Relaxed structures from a DFT study of GaN (P63mc) with Sn on 1.39% of the N sites (6.1×10²⁰ cm⁻³); periodic array of neutral dopants, at the undoped r2SCAN lattice

They can include metastable forms, forms that only their symmetry keeps from distorting, and reference structures, such as a clean host or a free molecule. Many lattices were held, and may come from another functional.

A doped cell (72 Ga, 71 N and 1 Sn atoms, net moment 1 μB), relaxed in r2SCAN on the undoped crystal's lattice:
144
Lattice="0 11.0292 0 -9.5516 5.5146 0 0 0 15.5533" pbc="T T T"
Sn 0 1.838 1.884
N -3.184 7.353 1.934
N -6.368 12.867 1.934
N -4.746 4.578 1.956
N -1.633 4.7 1.953
N -6.257 7.336 1.953
N 0 7.387 1.956
N -1.662 10.023 1.953
N -4.805 10.093 1.956
N -7.919 10.215 1.953
N -3.295 12.85 1.953
N -7.889 15.537 1.953
Ga -3.154 3.659 2.599
Ga -4.702 6.404 2.598
Ga -1.603 6.513 2.598
Ga -3.247 9.142 2.598
Ga -6.397 9.174 2.599
Ga 0 9.225 2.599
Ga -4.85 11.919 2.598
Ga -7.948 12.028 2.598
Ga -6.305 14.656 2.598
Ga 0 4.042 2.765
Ga -7.643 6.251 2.765
Ga -1.909 11.766 2.765
N -3.176 3.672 4.559
N -4.76 6.428 4.554
N -1.595 6.45 4.554
N -6.376 9.186 4.559
N -3.197 9.181 4.554
N 0 9.2 4.559
N -4.791 11.943 4.554
N -7.957 11.965 4.554
N -6.355 14.695 4.554
N 0 3.758 4.677
N -7.889 6.393 4.677
N -1.663 11.907 4.677
Ga 0 1.838 5.135
Ga -4.772 4.593 5.193
Ga -1.622 4.626 5.243
Ga -6.326 7.364 5.243
Ga -3.184 7.353 5.206
Ga 0 7.357 5.193
Ga -7.929 10.14 5.243
Ga -4.779 10.108 5.193
Ga -1.603 10.069 5.243
Ga -6.368 12.867 5.206
Ga -3.225 12.879 5.243
Ga -7.949 15.583 5.243
N 0 1.838 7.116
N -4.779 4.598 7.141
N 0 7.349 7.141
N -3.184 7.353 7.15
N -4.772 10.112 7.141
N -6.368 12.867 7.15
N -1.608 4.607 7.178
N -6.35 7.361 7.178
N -7.944 10.121 7.178
N -1.594 10.091 7.178
N -3.202 12.875 7.178
N -7.958 15.605 7.178
Ga -1.59 0.92 7.766
Ga -6.357 3.671 7.795
Ga -3.197 3.684 7.797
Ga 0 3.674 7.766
Ga -7.962 6.435 7.766
Ga -4.766 6.427 7.795
Ga -1.591 6.446 7.795
Ga -6.355 9.198 7.797
Ga -3.195 9.186 7.795
Ga 0 9.176 7.797
Ga -4.786 11.942 7.795
Ga -7.961 11.96 7.795
N -6.355 3.671 9.736
N -3.193 3.681 9.732
N 0 3.681 9.722
N -7.955 6.431 9.722
N -4.765 6.426 9.736
N -1.591 6.447 9.736
N -6.359 9.196 9.732
N -3.196 9.185 9.736
N 0 9.181 9.732
N -4.787 11.94 9.736
N -1.596 11.946 9.722
N -7.961 11.962 9.736
Ga 0 1.838 10.345
Ga -1.602 4.604 10.344
Ga -6.355 7.357 10.344
Ga -7.95 10.119 10.344
Ga -1.594 10.097 10.344
Ga -3.196 12.872 10.344
Ga -7.957 15.612 10.344
Ga -4.775 4.595 10.385
Ga -3.184 7.353 10.381
Ga 0 7.354 10.385
Ga -4.776 10.11 10.385
Ga -6.368 12.867 10.381
N 0 1.838 12.305
N -4.776 4.596 12.329
N -1.618 4.614 12.281
N -6.338 7.366 12.281
N -3.184 7.353 12.326
N 0 7.352 12.329
N -7.933 10.129 12.281
N -4.775 10.11 12.329
N -1.595 10.078 12.281
N -6.368 12.867 12.326
N -3.213 12.881 12.281
N -7.957 15.592 12.281
Ga 0 3.732 12.848
Ga -7.912 6.406 12.848
Ga -1.64 11.921 12.848
Ga -3.18 3.674 12.956
Ga -4.772 6.433 12.96
Ga -1.593 6.438 12.96
Ga -6.371 9.189 12.956
Ga -3.187 9.188 12.96
Ga 0 9.195 12.956
Ga -4.78 11.947 12.96
Ga -7.959 11.952 12.96
Ga -6.365 14.703 12.96
N 0 3.766 14.761
N -7.882 6.389 14.761
N -1.67 11.903 14.761
N -6.356 3.673 14.909
N -3.167 3.666 14.916
N -4.767 6.425 14.909
N -1.589 6.445 14.909
N -6.385 9.181 14.916
N -3.195 9.188 14.909
N 0 9.211 14.916
N -4.784 11.94 14.909
N -7.963 11.96 14.909
Ga 0 1.838 15.089
Ga -7.946 4.611 15.54
Ga -4.761 4.587 15.549
Ga -1.572 4.6 15.54
Ga -6.374 7.333 15.54
Ga -3.184 7.353 15.538
Ga 0 7.37 15.549
Ga -7.98 10.115 15.54
Ga -4.79 10.102 15.549
Ga -1.606 10.126 15.54
Ga -3.178 12.848 15.54
Ga -6.368 12.867 15.538
